Calculated properties

M05 run on rubidium germanium chloride in Cmcm, #63 finished: calculated smallest direct gap = 4.591 eV [expt.: RbGeCl3 (P21/m): optical gap 3.9 eV (powder, UV-visible absorption edge)]